According to hybrid DFT (HSE06), Sc2GeS [P63/mmc, #194] has an atomic volume of 19.8 A^3/atom.
At the MACE-MPA-0 (machine-learned potential) level, Nb5TaAsP5 [Imm2, #44] shows an atomic volume of 15.9 A^3/atom.
According to vdW-DF2, PN2F5 [P1, #1] (at a pressure of 1.5 GPa) has an atomic volume of 13.6 A^3/atom.
At the PET-OMat-S (machine-learned potential) level, BP [P42/mnm] shows an atomic volume of 12.4 A^3/atom. In the lab, BP (F-43m) shows a volume of 11.68 Å³/atom (diffraction).
According to DFT (PBEsol), BiHgRbBrCl5 [P1, #1] has an atomic volume of 34.2 A^3/atom.
At the DFT (r2SCAN) level, ZnNa4As2 [R-3m, #166] (ε_biax = -1.6% in the (0001) plane) shows an atomic volume of 26.0 A^3/atom.
At the DFT (PBEsol) level, ordered Cs0.5K0.5SbO2 [C2, #5] (remark: doubtful: it relaxed to a cell whose proportions differ from the given one's by over 8%) shows an atomic volume of 22.2 A^3/atom.
At the CAM-B3LYP level, AgAlS2 [P-4m2] shows an atomic volume of 21.5 A^3/atom. As measured, AgAlS2 (P3m1) has a volume of 18.14 Å³/atom (diffraction).